First-principles data

Q: What does DFT (PBEsol) give for Sn2Au5Pd3Sr4Ge6 (Fmm2)?
A: The volume is 21.2 Å³/atom.

Q: What does hybrid DFT (HSE06) give for SnLa2MgO6 (R-3)?
A: The volume is 12.8 Å³/atom.

Task: estimate the DFT (PBEsol) result for Al2FeSr (P21/m).
Answer: volume 20.6 Å³/atom

Task: estimate the DFT (r2SCAN) result for VCoGe (I4mm).
Answer: volume 12.2 Å³/atom

Task: estimate the DFT (r2SCAN) result for Cs2AuRhCl6 (Fm-3m).
Answer: volume 26.1 Å³/atom

Task: estimate the hybrid DFT (HSE06) result for Pt5PbP (P4/mmm).
Answer: volume 16.3 Å³/atom

Task: estimate the PET-OMat-S (machine-learned potential) result for Si3As4 (P-43m).
Answer: volume 22.1 Å³/atom

Q: What does PET-MAD-S 1.6 (machine-learned potential) give for Ag2Ta (P6422)?
A: The volume is 17.3 Å³/atom.

Q: What does DFT (PBEsol) give for CsRb2ReO4 (P-421m)?
A: The volume is 21.6 Å³/atom.

Task: estimate the DFT (PBEsol) result for MnIr4 (C2/m) (at p = 8 GPa).
Answer: volume 13.3 Å³/atom

Task: estimate the PET-MAD-S 1.6+D3(BJ) (machine-learned potential) result for C6H14N2 (P21/c) (+0.75% biaxial strain in the (001) plane).
Answer: volume 7.6 Å³/atom
Measurements on unstrained C6H14N2 (P21/c) find a volume of 8.18 Å³/atom (220 K, diffraction).

Q: What does PET-MAD-S 1.6+D3(BJ) (machine-learned potential) give for C4F6 (R-3m) (at p = 6 GPa)?
A: The volume is 10.3 Å³/atom.